Simulation summary

Crystal & Symmetry & Case & Functional & Remark & Result & lab value \\
\hline
BaSrMgIrO$_6$ & F-43m & - & r2SCAN & - & density 7.00 g cm⁻³; energy relative to competing phases 7 meV atom⁻¹; E$_{coh}$ per atom 5.28 eV/atom & - \\
EuB2O3F2 & P63cm & - & r2SCAN & - & cell volume per atom 9.9 Å³/atom & - \\
Li-Mg-Cu compound Li$_3$Mg$_3$Cu & R3m & - & r2SCAN & - & cell volume per atom 18.2 Å³/atom & - \\
titanium tungsten boride (TiWB$_4$) & P6/mmm & - & PBE & - & formation enthalpy -0.61 eV/atom & - \\
magnesium iron germanide (MgFeGe) & P4/nmm & - & r2SCAN & - & formation enthalpy -0.17 eV/atom & - \\
Na11Mn8(PO4)P8 & P2 & - & r2SCAN & - & formation enthalpy -1.08 eV/atom & - \\
BaPrNi2O6 & R-3 & - & r2SCAN & 4f moments left out; the magnetic order is undecided & max. atomic moment 1.40 μB; μ_0M_s 0.10 T; magnetic energy difference ΔE = E$_{other}$ − E$_{FM}$ (lowest-energy other order) 0.0 meV per magnetic atom & - \\
tetragonal BiOBr & P4/nmm & - & an optimally tuned hybrid (PBE-based, with a spin-orbit correction) & - & calculated E$_g$,dir − E$_g$,fund (OT hybrid functional) 0.26 eV & - \\
sodium hydrosulfide & R3m & gap: G0W0 & the Bethe-Salpeter equation (on r2SCAN's bands, from G0W0's gap) & - & calculated first bright exciton energy (based on the G0W0 gap) 5.22 eV & - \\
IrOs2O6 & P42/mnm & - & PBEsol & - & B$_0$ 305 GPa; shear modulus of elasticity 100 GPa; Young's modulus E 269 GPa & - \\
neodymium ruthenium boride (NdRuB$_2$) & Pnma & - & PBE & - & cell volume per atom 13.3 Å³/atom & - \\
K$_4$CuO$_2$Br$_2$ & Ibam & - & r2SCAN & - & max. atomic moment 0.59 μB; μ_0M_s 0.00 T; magnetic energy difference ΔE = E$_{other}$ − E$_{FM}$ (lowest-energy other order) -8 meV per magnetic atom & - \\
Rb$_2$Y$_2$NF$_5$ & P4/mmm & - & r2SCAN & - & net spin moment 0.00 μB/atom & - \\
CaEu$_2$(BO$_3$)$_2$ & R-3m & - & r2SCAN & - & net spin moment 1.27 μB/atom & - \\
WOsB & C2/m & - & r2SCAN & - & net spin moment 0.00 μB/atom & - \\
niobium rhenium silicide (NbReSi) & P-62m & - & PBE & - & net spin moment 0.00 μB/atom & - \\
Li$_4$TeO$_5$ & I4/m & - & r2SCAN & - & net spin moment 0.00 μB/atom & - \\
Mn-Os compound Mn$_4$Os & I4/m & - & r2SCAN & - & net spin moment 0.00 μB/atom & - \\
Bi$_2$OS$_2$ & P4/nmm & - & r2SCAN+rVV10 & - & density 7.63 g cm⁻³; energy relative to competing phases -5 meV atom⁻¹; E$_{coh}$ per atom 3.61 eV/atom & - \\
CuRh2O4 & I41/amd & - & HSE06 & - & cell volume per atom 10.7 Å³/atom & volume = 10.76 Å³/atom (295 K, diffraction) \\
potassium uranium oxide (KU$_2$O$_6$) & P4bm & - & r2SCAN+U & - & max. atomic moment 0.91 μB; μ_0M_s 0.00 T; magnetic energy difference ΔE = E$_{other}$ − E$_{FM}$ (lowest-energy other order) -12 meV per magnetic atom & - \\
thallium magnesium bromide (TlMg$_2$Br$_6$) & P-1 & - & HSE06 & - & calculated band gap 2.27 eV & - \\
molybdenum iron boride (MoFe$_2$B$_4$) & Immm & - & r2SCAN & - & formation enthalpy -0.32 eV/atom & - \\
chromium rhenium oxide (CrReO$_6$) & P1 & - & r2SCAN & - & shear modulus of elasticity 25.5 GPa; Young's modulus E 62 GPa & - \\
CsCuO2 & Cmcm & - & r2SCAN & - & high-frequency dielectric constant ε$_∞$ (r2SCAN) 3.64 & - \\
zirconia & C2/c & - & PBE & - & shear modulus of elasticity 67 GPa; Young's modulus E 178 GPa & ZrO2 (monoclinic, P21/c): shear modulus = 96.3 GPa (polycrystal, 298 K); ZrO2 (phase not stated): Young's modulus = 200 GPa (ceramic, in tension) \\
BaZn2(BO3)2 & P212121 & - & r2SCAN & - & cell volume per atom 12.6 Å³/atom & volume = 12.63 Å³/atom (diffraction) \\
ordered SrBeSb$_{0.5}$As$_{1.5}$ & Cm & - & r2SCAN & - & formation enthalpy -0.75 eV/atom & - \\
lutetium hafnium tantalum oxide (LuHf$_2$TaO$_8$) & C2 & - & HSE06 & - & calculated band gap 5.34 eV & - \\
KH$_4$IF$_4$ & Amm2 & - & G0W0 with spin-orbit coupling & - & calculated band gap 7.42 eV & - \\
Sc-Rh-Cu-Zn compound ScRh$_2$Cu$_5$Zn$_2$ & P4/mmm & - & r2SCAN & - & B$_0$ 155 GPa & - \\
ordered Na$_{0.5}$Li$_{0.5}$RuO$_3$ & R-3 & - & r2SCAN & - & calculated smallest valence-to-conduction band separation at the same k-point 0.63 eV & - \\